formula  symmetry  experimental value  functional  formation enthalpy [eV per atom]
HgZn<sub>15</sub>O<sub>16</sub>  Cm  -  B3LYP  -1.56
1T-NiTe<sub>2</sub>  -  formation enthalpy = -21 kcal/mol (298 K)  r2SCAN+D4  -0.24
Y<sub>4</sub>Sb<sub>3</sub>Se  Cmmm  -  PBEsol  -1.38
Ba<sub>8</sub>Sr<sub>23</sub>ZrO<sub>32</sub>  P4/mmm  -  PBE0  -2.67
Mn<sub>3</sub>As<sub>2</sub>  C2/m  -  r2SCAN  -0.40
testibiopalladite (PdSbTe)  -  -  r2SCAN+rVV10  -0.38
Sc4HfN4  R-3m  -  r2SCAN  -1.91
PrRhAl  Pnma  -  r2SCAN  -0.83
Ag4HgGe2S7  Cc  -  r2SCAN+rVV10  -0.28
LiPd<sub>6</sub>As  P4/mmm  -  r2SCAN  -0.22
CoGa<sub>14</sub>AlO<sub>24</sub>  P1  -  r2SCAN  -2.11
Re3Fe2Si3  P63/mcm  -  r2SCAN  -0.30
Sb<sub>2</sub>Te<sub>3</sub>  C2/m  Sb2Te3 (rhombohedral, R-3m): formation enthalpy = -56.5 kJ/mol (298 K)  r2SCAN+D4  -0.09
VSb<sub>7</sub>As<sub>24</sub>Te<sub>48</sub>  Cm  -  r2SCAN+rVV10  -0.03
Ba<sub>3</sub>Ti<sub>3</sub>O<sub>8</sub>  Cmcm  -  r2SCAN+rVV10  -3.32
SrGa<sub>2</sub>S<sub>4</sub>  Cccm  -  r2SCAN  -1.36
Na2BeB2O5  C2/c  -  r2SCAN  -2.56
CsCeS2  R-3m  -  r2SCAN  -2.13
MnNi<sub>3</sub>Ga  C2/c  -  r2SCAN  -0.28
LaGaOSe<sub>2</sub>  Pca2<sub>1</sub>  -  r2SCAN  -2.06
rhombohedral BiAl53N54 (bismuth aluminum nitride)  #146  -  r2SCAN  -1.56
Sc4In2O9  P-3c1  -  r2SCAN  -3.14
lautite (CuAsS)  Pnma  formation enthalpy = -64.11 kJ/mol (298 K, EMF with Cu+ solid electrolyte)  r2SCAN  -0.24
CaGa<sub>4</sub>O<sub>7</sub>  C2/c  -  r2SCAN  -2.31
monoclinic Cu2MgSiTe3Se  Cm  -  r2SCAN+rVV10  -0.38
VCr2C  Cmcm  -  r2SCAN  -0.10
Cs<sub>4</sub>SrH<sub>6</sub>  R-3c  -  HSE06  -0.27
TlGaSe<sub>2</sub>  I4/mcm  -  r2SCANh  -0.71
Y5Rh2Te2  Cmce  -  r2SCAN  -1.12
LaGeSe<sub>3</sub>  P2<sub>1</sub>/c  -  r2SCAN+rVV10  -1.34
Cs<sub>24</sub>Pr<sub>8</sub>Sb<sub>15</sub>O<sub>45</sub>(BO<sub>3</sub>)  P3m1  -  r2SCAN  -2.12
Tm<sub>3</sub>Ag<sub>3</sub>Sb<sub>4</sub>  I-43d  -  r2SCAN  -0.64